| Compound | Symmetry | System | Functional | Result | experiment |
|---|---|---|---|---|---|
| Cd4Zn4S7Se | P3m1 | - | DFT-PBE | cell length a 4.034 Å; length of lattice vector c 26.64 Å; density ρ 4.486 g/cc; mean NN distance 2.442 Å | - |
| BiCo5Y12 | Immm, #71 | - | DFT-PBE | cell length a 9.473 Å; b-axis lattice constant 9.522 Å; length of lattice vector c 9.925 Å | - |
| Cu2NiCo2 | R3m, #160 | -1% isotropic strain within the (0001) plane | DFT-PBEsol | cell length a 2.444 Å; length of lattice vector c 30.66 Å; density ρ 9.537 g/cc; mean NN distance 2.426 Å; minimum first-shell distance around Cu 2.444 Å; longest Cu–neighbour distance in the first coordination sphere 2.535 Å | - |
| sodium sulfate (V) | - | - | DFT-PBE | cell length a 5.934 Å; b-axis lattice constant 9.957 Å; length of lattice vector c 12.46 Å; density ρ 2.562 g/cc; mean NN distance 1.745 Å | a = 5.86 Å (oF56, on the paper's own axes), density = 2.68 g/cm³ (anhydrous) |
| orthorhombic ZnGeN2 | Pna21 | -0.5% biaxial strain in the (100) plane | DFT-PBE | cell length a 5.536 Å; b-axis lattice constant 6.467 Å; length of lattice vector c 5.228 Å; density ρ 5.892 g/cc; mean NN distance 1.921 Å; minimum first-shell distance around N 1.878 Å | ZnGeN2 (ordered orthorhombic, wurtzite-derived, Pna21): a = 6.45, b = 5.462, c = 5.193 Å (powder X-ray diffraction, on the paper's own axes) |
| ZnMgO2 | P-6m2, #187 | uniaxial [0001] strain of +1.6% | DFT-PBEsol | cell length a 3.459 Å; length of lattice vector c 4.350 Å; density ρ 4.483 g/cc; mean NN distance 1.997 Å; minimum first-shell distance around O 1.997 Å; longest O–neighbour distance in the first coordination sphere 2.175 Å | - |
| Zn3MgS2Se2 | P3m1, #156 | external pressure of 8 GPa | DFT-PBEsol | cell length a 3.808 Å; length of lattice vector c 12.48 Å; density ρ 4.686 g/cc; mean NN distance 2.294 Å; minimum first-shell distance around Mg 2.338 Å; longest Mg–neighbour distance in the first coordination sphere 2.474 Å | - |
| Tl6SiGeF14 | Cmmm | at 6 GPa | DFT (r2SCAN) | cell length a 10.66 Å; b-axis lattice constant 10.69 Å; length of lattice vector c 5.761 Å; density ρ 8.058 g/cc; mean NN distance 2.093 Å; minimum first-shell distance around Si 1.688 Å | - |
| TiSn3Se8 | P-3m1 | - | PBE+D3(BJ) | cell length a 3.767 Å; length of lattice vector c 23.82 Å; density ρ 5.876 g/cc; mean NN distance 2.685 Å | - |
| ZrMnFe | Cm | - | DFT-PBE | cell length a 8.552 Å; b-axis lattice constant 4.920 Å; length of lattice vector c 8.167 Å; lattice angle β of the conventional cell 90.50 ° | - |
| AgCo | R-3m, #166 | - | DFT-PBE | cell length a 2.715 Å; length of lattice vector c 13.69 Å; density ρ 9.508 g/cc; mean NN distance 2.715 Å; minimum first-shell distance around Ag 2.715 Å; longest Ag–neighbour distance in the first coordination sphere 2.768 Å | - |
| InAl3AsBi3 | Cm, #8 | +2.4% isotropic strain within the (001) plane | DFT (r2SCAN) | cell length a 15.05 Å; b-axis lattice constant 4.546 Å; length of lattice vector c 7.586 Å; density ρ 5.859 g/cc; mean NN distance 2.667 Å; minimum first-shell distance around Al 2.516 Å | - |
| Al3In2Sb5 | R3m, #160 | - | DFT-PBE | cell length a 4.504 Å; length of lattice vector c 55.20 Å; density ρ 4.723 g/cc; mean NN distance 2.720 Å | - |
| BaCaTi2O6 | P4/mmm | - | DFT (LDA) | cell length a 3.880 Å; length of lattice vector c 7.740 Å; density ρ 5.261 g/cc; mean NN distance 2.079 Å; minimum first-shell distance around Ba 2.743 Å; longest Ba–neighbour distance in the first coordination sphere 2.818 Å | - |
| Hg2MnS3 | I-4m2, #119 | - | DFT-PBEsol | cell length a 4.030 Å; length of lattice vector c 17.19 Å; density ρ 6.569 g/cc; mean NN distance 2.442 Å | - |
| TiAl3 (titanium trialuminide) | Imm2, #44 | - | DFT-PBE | cell length a 2.891 Å; b-axis lattice constant 9.222 Å; length of lattice vector c 4.863 Å; density ρ 3.300 g/cc; mean NN distance 2.804 Å | TiAl3 (I4/mmm): density = 3.3 g/cm³ |